With PBE, we obtain for GdPd$_{3}$ [Pm$\bar{3}$m] (remark: doubtful) a D(E) averaged from about 0.2 eV below to about 0.2 eV above E$_{F}$ of 0.412 states/eV per atom and a spin polarization P close to the Fermi level of 0.00 %. Calculations on NaVSe$_{2}$ [R$\bar{3}$m] with PBEsol yield a ΔH$_{f}$ of -0.8 eV atom⁻¹. Calculations on B31 NiSi with PBE yield an a of 5.190 Å, a lattice constant b of 3.352 Å, a cell parameter along the c axis of 5.623 Å, a ρ of 5.892 g cm⁻³, an average nearest-neighbor distance ⟨d$_{NN}$⟩ of 2.288 Å and a smallest separation between any nickel atom and another atom of 2.288 Å. Measurements on it find a = 5.173, b = 3.338, c = 5.605 Å (diffraction, on the paper's own axes) and a density of 5.99 g/cm³. Calculations on Mn$_{3}$Co$_{2}$Ni$_{7}$ [P2/m] with PBEsol yield a ΔH$_{f}$ of 0.0 eV atom⁻¹. Calculations on BeCd2S2Se [P3m1] with PW91 yield an effective mass of electrons of 0.16 m0. With PBE+D3(BJ), we obtain for wurtzite MgTe [P6$_{3}$mc] a lowest Γ-point phonon frequency excluding acoustic modes (imaginary reported as negative) of 34.95 cm^-1, a ⟨ε$_{∞}$⟩ of 5.560, a static refractive index n(0) averaged over directions of 2.358 and a birefringence Δn (n$_{e}$ − n$_{o}$) of 0.026. With SevenNet-l3i5 (machine-learned potential), we obtain for RuRh$_{3}$Co$_{2}$ [C2/m] a cell volume per atom of 13 Å³ per atom. Calculations on GeSi$_{3}$O$_{8}$ [C2/m] with PBE yield a minimum distance from Ge to its nearest neighbors of 1.873 Å and a longest Ge bond length in the first coordination shell of 1.928 Å. With r2SCAN+D3(BJ), we obtain for NbW$_{2}$MoS$_{8}$ [Pmm2] ((010) plane strained biaxially by +2%) a longest S bond length in the first coordination shell of 2.465 Å and a strain along the (010) plane normal of -0.602 %. With PBEsol, we obtain for half-Heusler TiCoSb (remark: without LO-TO splitting) a highest optical phonon frequency at Γ of 265 cm^-1. As measured, it has a highest zone-centre phonon of 264 cm⁻¹ (half-Heusler, 300 K, Raman spectroscopy). Calculations on Ir$_{3}$NiSi$_{8}$ [Pmmm] with MACE-MPA-0 (machine-learned potential) yield a lowest Γ-point phonon frequency excluding acoustic modes (imaginary reported as negative) of 61.18 cm^-1. Calculations on Fe2Co3Ag3 [P4mm] with LDA yield a total magnetic moment per atom of 1.3 μ_B/atom. Calculations on Ga$_{4}$P$_{2}$AsSb [Cm] with PBEsol yield a cell volume per atom of 23 Å³ per atom. With LDA, we obtain for tetragonal SnO (remark: without LO-TO splitting) a highest optical phonon frequency at Γ of 472 cm^-1. With r2SCAN+rVV10, we obtain for Ti3Co3Ge2Si [P-6] (remark: doubtful: it includes the strain energy of another functional's geometry) a ΔH$_{f}$ of -0.6 eV atom⁻¹. With GFN1-xTB (tight binding), we obtain for Si$_{3}$GeSn$_{2}$ [I$\bar{4}$m2] (external pressure of 1 GPa) a cell volume per atom of 25 Å³ per atom. Calculations on Ba$_{2}$TiRuO$_{6}$ [Pmm2] with SevenNet-0 (machine-learned potential) yield a ΔH$_{f}$ of -2.5 eV atom⁻¹. With PET-OMat-S (machine-learned potential), we obtain for Ge5SSe4 [R-3m] a Voigt–Reuss–Hill shear modulus of 32.92 GPa, a polycrystalline Young's modulus (Hill) of 81.35 GPa, an elastic stiffness coefficient c$_{11}$ of 93.19 GPa, an elastic stiffness coefficient c$_{12}$ of 24.78 GPa, an elastic stiffness coefficient c$_{13}$ of 37.08 GPa and an elastic stiffness coefficient c$_{33}$ of 77.45 GPa. With r2SCAN, we obtain for Fe$_{2}$Ni [Fd$\bar{3}$m] a cell volume per atom of 12 Å³ per atom. Calculations on galena (PbS) [Fm-3m] with GW (G0W0@LDA) yield a computed E$_{gap}$ of 0.8 eV. In the lab, it shows a band gap of 0.42 eV (NaCl type). Calculations on YNbO$_{4}$ [I$\bar{4}$m2] with PBEsol (remark: without LO-TO splitting) yield a highest optical phonon frequency at Γ of 688 cm^-1. Measurements on YNbO4 (M fergusonite (monoclinic), C2/c) find a highest zone-centre phonon of 815 cm⁻¹ (powder, Raman-active modes only, Raman spectroscopy). With LDA, we obtain for AlPbTe [R$\bar{3}$m] (in the GaPbTe lattice) a D(E) averaged from about 0.2 eV below to about 0.2 eV above E$_{F}$ of 0.549 states/eV per atom. With r2SCAN, we obtain for CdVN$_{2}$ [R$\bar{3}$m] (in the MnVN$_{2}$ lattice) (remark: doubtful) a D(E) averaged from about 0.2 eV below to about 0.2 eV above E$_{F}$ of 0.170 states/eV per atom and a spin polarization P close to the Fermi level of 99.98 %. With Stillinger-Weber (force field), we obtain for Cd$_{2}$HgZnS$_{4}$ [P3m1] (-1% uniaxial strain parallel to [11$\bar{2}$0]) a cell volume per atom of 23 Å³ per atom.